Calculated properties

ordered CdS₀.₅Se₀.₅ (space group #156) | DFT-PBEsol | calculated E_gap: 0.63 eV
TiSnS₄ (space group #7), (001) plane strained biaxially by +2.4% | hybrid DFT (HSE06) (remark: doubtful: the k-points may have missed a band edge, or a crossing of bands) | calculated E_gap: 0.61 eV
PbSi₄C₂Ge₃ (space group #160), (0001) plane strained biaxially by -2.4% | GFN1-xTB (tight binding) | calculated E_gap: 0.00 eV
ordered SnTe₁.₅S₀.₅ (space group #166) | DFT-PBEsol | calculated E_gap: 0.00 eV
MgCdZn₂S₄ (space group #156), (0001) plane strained biaxially by +1% | HSE06@PBE | calculated E_gap: 2.90 eV
NaMg (space group Pmmn) | DFT-PBEsol | calculated E_gap: 0.00 eV
AlBP2 (space group P1), Cm order | PBE+D3 | calculated E_gap: 0.64 eV
InSbTe₃ (space group #9) | mBJ | calculated E_gap: 0.98 eV
GaY5N6 (space group P-6m2) | PBE0@PBE | calculated E_gap: 2.62 eV
Zn4SiS6 (space group Cc) | DFT-PBEsol | calculated E_gap: 1.60 eV
Nb₂Zr₂N₃ (space group #139) | DFT (r2SCAN) | calculated E_gap: 0.00 eV
Y₂ScInN₄ (space group #12), +2.4% [001] uniaxial strain, lateral dimensions fixed | DFT-PBEsol | calculated E_gap: 0.83 eV
willemite-II silicon nitride, under 15 GPa | HSE06@PBE | calculated E_gap: 5.63 eV; vs experiment: Si3N4 (amorphous) at ambient pressure: band gap = 5.0 eV (stoichiometric)
Ba (space group Fm-3m) | DFT-PBEsol | calculated E_gap: 0.00 eV; vs experiment: Ba (Im-3m): band gap = 0 eV (a metal, no gap)
Ag₄TeO₅ (space group #2), (010) plane strained biaxially by +2% | mBJ (remark: doubtful: the k-points may have missed a band edge, or a crossing of bands) | calculated E_gap: 0.68 eV
Ti₄TaC₅ (space group #139), lattice fixed to that of Zr₄TaC₅ | DFT (LDA) | calculated E_gap: 0.00 eV
CSi₅N₈ (space group #82) | GFN1-xTB (tight binding) | calculated E_gap: 2.92 eV
TaIrO₄ (space group #14) | RPBE | calculated E_gap: 0.28 eV
zinc-blende gallium antimonide (space group #216) | DFT-PBEsol (remark: doubtful: so small a gap may close between the k-points) | calculated E_gap: 0.07 eV; vs experiment: band gap = 0.73 eV (zinc blende, 300 K, direct)
Mg₃Cd₃S₅Se (space group #156), lattice fixed to that of Mg₃Zn₃S₅Se | HSE06@PBE | calculated E_gap: 2.32 eV
L12 Cu3Ag (space group Pm-3m), -2% biaxial strain in the (001) plane | DFT (LDA) | calculated E_gap: 0.00 eV
Nb3MoRu4 (space group Pmmm), at 5 GPa | DFT-PBEsol | calculated E_gap: 0.00 eV
ZrWSi (space group Ima2) | DFT-PBE | calculated E_gap: 0.00 eV
Na₅Cd₂As₃ (space group #139) | DFT (r2SCAN) | calculated E_gap: 0.44 eV